Compound, Symmetry, Case, Theory, Remark, Result, observed
ε-tantalum mononitride, "P6̄2m, No. 189", under biaxial strain of -0.8% in the (0001) plane, PET-OMat-S (machine-learned potential), -, volume 11.4 Å³/atom, unstrained TaN (P-62m): volume = 11.34 Å³/atom (diffraction)
TaNb3Rh4In2, Amm2, -, r²SCAN+rVV10, -, density of states within about 0.4 eV of the Fermi level 0.773 states/eV per atom, -
SrCdS2O8, R-3, on the lattice of SrMgS2O8, r²SCAN+D4, -, static dielectric constant 7.6, -
SrAu3Ag2, P6/mmm, -, SevenNet-0 (machine-learned potential), -, lowest optical phonon at the zone centre (negative if imaginary) -30.13 cm⁻¹, -
In4GaAs3Sb2, R3m, at 3 GPa, HSE12s, -, computed band gap 0.00 eV, -
Pb₂CdSnSe₄, "R3̄m, No. 166", -, r2SCAN meta-GGA, -, hole mass (harmonic mean over directions) 0.261 m_e, -
BaPdInGa, "R3m, No. 160", -, SCAN+rVV10, -, volume 26.2 Å³/atom, -
Ag₃Cu, "P6₃/mmc, No. 194", -, WC, -, density of states within about 0.2 eV of the Fermi level 0.306 states/eV per atom, -
PbMg₃TeSSe₂, "Cm, No. 8", -, MACE-MPA-0 (machine-learned potential), without LO-TO splitting, highest zone-center phonon frequency 281 cm-1, -
ordered In₀.₂₅Ga₀.₇₅P₀.₅As₀.₅, "R3m, No. 160", shear strain of +2.25% between the [0001] and [11̄00] directions, r2SCAN meta-GGA, -, energy relative to the unstrained cell 1.434 meV/atom; shear stress 0.900 GPa, -
Heusler HfCo₂Ga, -, -, HSE12, doubtful, volume 14.9 Å³/atom, -
Cr₃Si (trichromium silicide), "Pm3̄n, No. 223", -, DFT-LDA, -, density of states within about 0.2 eV of the Fermi level 0.677 states/eV per atom, -
AuCu₄InSn₂, "Pmm2, No. 25", -, GGA-PBEsol, doubtful: the cell and its end members may not have kept one structure, energy of mixing from AuCu4Sn3 and AuCu4In3 in the Pmm2 structure 4.138 meV/atom, -
Bi₅SbWO₁₂, "P1, No. 1", under biaxial strain of +3% in the (010) plane, DD-PBE0, -, computed band gap 3.58 eV, -
SrFeF₆, "R3̄, No. 148", -, PBEsol+U, -, spin polarisation near the Fermi level 100 %; largest spin moment on one atom 3.764 μB, -
CdZn₂O₃, "P3m1, No. 156", -, GGA-PBEsol, -, lowest optical phonon at the zone centre (negative if imaginary) 29.03 cm⁻¹; mean lattice thermal conductivity at 300 K 9.231 W/(m K); lattice thermal conductivity across the c axis at 300 K 11.88 W/(m K); mean lattice thermal conductivity at 300 K with a single isotope of each element 9.694 W/(m K), -
ordered Rb₀.₅K₀.₅AgSe, "P3̄m1, No. 164", -, optPBE-vdW, -, volume 29.4 Å³/atom, -
rhombohedral KNbO3, R3m, +0.75% uniaxial strain along [1-100], r2SCAN meta-GGA, "doubtful: the cells may differ in a second way, such as a distortion that only some of them made, so their differences needn't come from the stated change; without LO-TO splitting", highest zone-center phonon frequency 595 cm-1, unstrained KNbO3 (R3m): highest zone-centre phonon = 600 cm⁻¹ (A1(TO) frequency)
Ca₂SiF₈, "C2/m, No. 12", -, r2SCAN meta-GGA, -, mean distance from the Ca site to its 8 nearest neighbours 2.365 Å, -
WNi2Cu, P4/mmm, -, r2SCAN meta-GGA, -, formation energy 0.05 eV/atom, -
LaAu₂ZnGe, "I4̄m2, No. 119", -, PET-OMat-S (machine-learned potential), -, bulk modulus 88 GPa, -
SrNiZn₂, "R3m, No. 160", -, GGA-PBEsol, -, density of states within about 0.2 eV of the Fermi level 0.547 states/eV per atom; mean Fermi velocity 5.554 10⁵ m/s; shear modulus (Hill average) 24.37 GPa; Young's modulus (Hill average) 64.11 GPa; elastic constant C11 131.2 GPa; elastic constant C12 59.54 GPa, -
cubic barium fluoride, "Fm3̄m, No. 225", relaxed from the fluorite structure, GGA-PBEsol, -, formation energy -3.91 eV/atom, "formation enthalpy = -1207.1 kJ/mol, or -4.1703 eV/atom (298 K)"
Co₅Al₄Pb, "P4/mmm, No. 123", -, AM05, -, formation energy -0.33 eV/atom, -